Crystal  Space group  Case  Theory  Remark  Result  experimental value
α-cristobalite O₂Si  -  (001) slab, 5.3 Å thick layer  DFT-HSE06  -  ionization potential (IP) 9.15 eV  O2Si (amorphous): ionisation energy 9.4 eV
orthorhombic GaTa₃Zn  #65  -  DFT-PBEsol  -  ρ_calc 13.98 g/cm^3; avg. NN distance r_NN 2.529 Å; a 9.621 Å; length of lattice vector b 9.679 Å; lattice constant c 3.458 Å; average distance from Zn to the nearest atom 2.366 Å  -
TiSi  Cmmm  -  DFT (LDA)  -  mean atomic volume 13.8 A^3/atom  -
anatase TiO2  I41/amd  (110) surface, 4.0 Å film  DFT-PBE  -  ionization potential (IP) 6.02 eV  TiO2 (anatase, I41/amd): ionisation energy 7.3 eV (valence band maximum relative to vacuum)
rhombohedral C₂MoSi  #160  (112̄0) slab, 7.8 Å thick layer  DFT-PBE  -  density of electronic states g(E) within roughly 0.2 eV on either side of the Fermi level 0.472 states/eV per atom  -
CuPt-ordered InGaSb2  R3m  -  MS2  doubtful: it includes the strain energy of another functional's geometry  ΔE_f -0.08 eV per atom  -
monoclinic GeSi  #6  neutral antisite silicon on the germanium sublattice (SiGe) (site 8 of 8), cell size N_atoms = 32  vdW-DF2  -  calculated width of the largest electronic gap close to E_F 0.438 eV; calculated energy gap between occupied and unoccupied states 0.438 eV  Si0.5Ge0.5 (alloy, amorphous): optical gap 1.43 eV (film, hydrogenated a-Si,Ge:H, about 50 at.% Ge, magnetron sputtered, Tauc plot)
orthorhombic CoNiSi₂  #26  (010) slab, 11.6 Å thick layer  DFT-PBE  -  avg. NN distance r_NN 2.257 Å; slab thickness between the outermost nuclei 10.67 Å; shortest nearest-neighbor distance 2.212 Å  -
Ag3In2BiO6  C2/m  (010) surface, 5.1 Å film  DFT-PBEsol  -  ionization potential (IP) 4.90 eV  -
Li2CdSiO4  C2/m  neutral Li vacancy, under -2.4% of biaxial strain in the (001) plane (on the ordered crystal's own axes), 24-atom cell, from the pure elements  MACE-MPA-0 (machine-learned potential)  -  formation energy 3.22 eV  -
W5S6Se4  Cm  -  PET-OMAD-S+D3(BJ) (machine-learned potential)  -  mean atomic volume 17.5 A^3/atom  -
HfZr7N8  C2/m  neutral H interstitial, 32-atom cell, from the pure elements  PET-OMAD-S (machine-learned potential)  -  formation energy 1.22 eV  -
rhombohedral Ga₂NP  #160  -  DFT (LDA)  doubtful: it includes the strain energy of another functional's geometry  ΔE_f -0.32 eV per atom  -
rocksalt OYb  -  -  revTPSS  -  mean atomic volume 12.9 A^3/atom  volume 14.35 Å³/atom (diffraction)
monoclinic GeHf₂N₈Sn₃  #6  -  GLLB-SC  -  m_e* 0.25 mₑ  -
cubic MgO₆ReSr₂  #225  substitutional nitrogen on the oxygen site (NO), 1-in-24 replacement  DFT-PBE  -  substitution energy E_sub 2.89 eV  -
PbCdHgSeTe2  Cm  -  DFT-r2SCAN  -  ρ_calc 6.996 g/cm^3; avg. NN distance r_NN 2.774 Å; a 16.89 Å; length of lattice vector b 4.521 Å; lattice constant c 11.05 Å; lattice angle β of the conventional cell 106.1 deg  -
Sc2VN3  P-3m1  (10-10) surface, 5.2 Å film  DFT (LDA)  -  density of electronic states g(E) within roughly 0.2 eV on either side of the Fermi level 0.553 states/eV per atom  -
CoSi  -  (001) film, about 9 Å thick, with Pd for the outermost Co  DFT-PBE  -  E_vac − E_F 4.59 eV  -
monoclinic Ge₃O₈Si  #12  -  DFT-PBEsol  -  calculated width of the largest electronic gap close to E_F 2.113 eV; calculated energy gap between occupied and unoccupied states 2.113 eV  -
orthorhombic Ir₂Si₂TaZr  #31  (100) slab, 7.7 Å thick layer  DFT-r2SCAN  doubtful: it includes the strain energy of another functional's geometry  surface energy 2.79 J/m^2  -
inverse perovskite Ba3PbO  Pm-3m  -  DFT-PBEsol  -  a 5.452 Å; ρ_calc 6.508 g/cm^3; avg. NN distance r_NN 2.952 Å; mean nearest-neighbour (NN) distance of barium for a coordination number of 2 2.726 Å  a = 5.459 Å (antiperovskite)
ScSi2TaO8  I-4m2  -  DFT-PBE  -  calculated width of the largest electronic gap close to E_F 3.573 eV; calculated energy gap between occupied and unoccupied states 3.573 eV  -
α-Sn  #227  (001) slab, H-passivated thin film, t = 10.0 Å  DFT-PBE  -  calculated E_gap 0.40 eV  bulk Sn (Fd-3m): band gap 0 eV (at an unstated temperature)
orthorhombic HfMoP₂  #44  -  PET-MAD-S 1.6 (machine-learned potential)  -  mean atomic volume 16.0 A^3/atom  -
monoclinic Hf₂N₂Zr  #10  -  LAK  -  calculated E_gap 0.00 eV  -
δ-GaSe  #186  2D sheet, layer count 3  DFT-HSE06  -  calculated E_gap 2.09 eV  GaSe (P63mc): band gap 3.0 eV (film, 2 layers, 77 K, scanning tunnelling spectroscopy)
orthorhombic O₅Ta₂  #65  -  DFT-PBE  -  mean atomic volume 14.1 A^3/atom  O5Ta2 (Pmmm): volume 12.73 Å³/atom (diffraction)
NaSrIn3P4  P-43m  Cd substituting for Na, 1 in 4  DFT-PBE  -  substitution energy E_sub 0.57 eV  -
hexagonal NTa  #189  -  DFT-PBE  -  mean atomic volume 11.5 A^3/atom  volume 11.34 Å³/atom (diffraction)
NbWMo2Se8  P-6m2  neutral W-on-Se antisite (site 4 of 4), 36-atom cell  GFN1-xTB (tight binding)  -  density of electronic states g(E) within roughly 0.4 eV on either side of the Fermi level 0.442 states/eV per atom  -
rhombohedral Cu₃InO₂  #166  -  DFT-PBEsol  -  density of electronic states g(E) within roughly 0.4 eV on either side of the Fermi level 0.112 states/eV per atom; Voigt–Reuss–Hill shear modulus 9.81 GPa; E_Hill 27.85 GPa; elastic stiffness constant C11 76.61 GPa; elastic stiffness constant C12 40.65 GPa; elastic stiffness constant C13 51.19 GPa  -